Calculated properties

formula & symmetry & functional & remark & result & observed \\
\hline
rhombohedral FeNi$_{2}$O$_{6}$Sb & No. 146 & DFT (r2SCAN) & - & frequency of the most intense infrared-active mode 419 cm^-1; maximum IR mode intensity 1394 km/mol per formula unit; volume-normalised total infrared band strength 70.09 km/mol per Å³; strongest IR peak intensity normalized to the sum of all IR intensities 19 %; highest zone-centre vibrational wavenumber excluding the longitudinal-optical (LO) shift 682 cm^-1 & - \\
double perovskite Ba$_{2}$MgO$_{6}$W & No. 225 & DFT (r2SCAN) & - & frequency of the most intense infrared-active mode 287 cm^-1; maximum IR mode intensity 5945 km/mol per formula unit; volume-normalised total infrared band strength 72.09 km/mol per Å³; strongest IR peak intensity normalized to the sum of all IR intensities 62 %; highest zone-centre vibrational wavenumber excluding the longitudinal-optical (LO) shift 810 cm^-1 & highest zone-centre phonon = 813 cm⁻¹ (powder, Raman) \\
CuZn2AlSe4 & I-42m & DFT (r2SCAN) & - & frequency of the most intense infrared-active mode 350 cm^-1; maximum IR mode intensity 628 km/mol per formula unit; volume-normalised total infrared band strength 9.29 km/mol per Å³; strongest IR peak intensity normalized to the sum of all IR intensities 38 %; highest zone-centre vibrational wavenumber excluding the longitudinal-optical (LO) shift 350 cm^-1 & - \\
BFe$_{2}$O$_{4}$ warwickite & No. 14 & r²SCAN+U+rVV10 & with a line 93% as strong at 1333 cm⁻¹ & frequency of the most intense infrared-active mode 1161 cm^-1 & - \\
orthorhombic BaCaSn & No. 62 & r²SCAN+rVV10 & with a line 91% as strong at 163 cm⁻¹ & frequency of the most intense infrared-active mode 78 cm^-1 & - \\
orthorhombic Au$_{2}$BaS$_{4}$Sn & No. 20 & r²SCAN+rVV10 & with a line 83% as strong at 331 cm⁻¹ & frequency of the most intense infrared-active mode 321 cm^-1 & - \\
monoclinic CoNbO$_{4}$ & No. 12 & r²SCAN+U & - & frequency of the most intense infrared-active mode 516 cm^-1; maximum IR mode intensity 2025 km/mol per formula unit; volume-normalised total infrared band strength 95.22 km/mol per Å³; strongest IR peak intensity normalized to the sum of all IR intensities 30 %; highest zone-centre vibrational wavenumber excluding the longitudinal-optical (LO) shift 932 cm^-1 & - \\
orthorhombic O$_{6}$SrV$_{2}$ & No. 60 & DFT (r2SCAN) & - & frequency of the most intense infrared-active mode 584 cm^-1; maximum IR mode intensity 2374 km/mol per formula unit; volume-normalised total infrared band strength 106.16 km/mol per Å³; strongest IR peak intensity normalized to the sum of all IR intensities 20 %; highest zone-centre vibrational wavenumber excluding the longitudinal-optical (LO) shift 983 cm^-1 & - \\